{"formula": "PtSnTe", "sg": "Pca2₁", "xc": "r2SCAN meta-GGA", "volume [Å³ per atom]": 23}
{"formula": "Ta₄CN₃", "sg": "Pm3̄m", "xc": "r2SCAN meta-GGA", "volume [Å³ per atom]": 11}
{"formula": "ZrMoO4", "sg": "P2/c", "xc": "r2SCAN+rVV10", "volume [Å³ per atom]": 12}
{"formula": "ScMn6Sn6", "sg": "P6/mmm", "xc": "r2SCAN meta-GGA", "volume [Å³ per atom]": 19}
{"formula": "ordered inverse spinel Zn₂TiO₄", "measured": "volume = 10.81 Å³/atom (diffraction)", "xc": "r2SCAN meta-GGA", "volume [Å³ per atom]": 11}
{"formula": "KTlCO₃", "sg": "C2/m", "xc": "r2SCAN+rVV10", "volume [Å³ per atom]": 17}
{"formula": "Sr2SnO4", "sg": "P42/ncm", "xc": "HSE06 hybrid DFT", "volume [Å³ per atom]": 15}
{"formula": "Mg₅Au₄Ge", "sg": "P4/mmm", "xc": "r2SCAN meta-GGA", "volume [Å³ per atom]": 18}
{"formula": "Mg₈HgCd₁₅Se₁₆S₈", "sg": "P1", "xc": "HSEsol", "volume [Å³ per atom]": 26}
{"formula": "hexagonal Laves phase HfFe₂", "xc": "r2SCAN meta-GGA", "volume [Å³ per atom]": 15}
{"formula": "La₄Ge₃Sb", "sg": "Cmmm", "xc": "r2SCAN meta-GGA", "volume [Å³ per atom]": 32}
{"formula": "Dy11S16", "sg": "P21212", "xc": "r2SCAN meta-GGA", "volume [Å³ per atom]": 21}
{"formula": "CaGa₂O₄", "sg": "Fd3̄m", "measured": "CaGa2O4 (P21/c): volume = 13.29 Å³/atom (diffraction)", "xc": "HSE06 hybrid DFT", "volume [Å³ per atom]": 12}
{"formula": "KVO₃", "sg": "Pbcm", "measured": "volume = 15.87 Å³/atom (diffraction)", "xc": "r2SCAN+rVV10", "volume [Å³ per atom]": 15}
{"formula": "monoclinic NbTe₂", "sg": "C2/m", "measured": "volume = 26.20 Å³/atom (diffraction)", "xc": "vdW-DF3-opt2", "volume [Å³ per atom]": 26}
{"formula": "ordered BaZr₀.₅Ti₀.₅O₃", "sg": "Fm3̄m", "xc": "r2SCAN meta-GGA", "volume [Å³ per atom]": 14}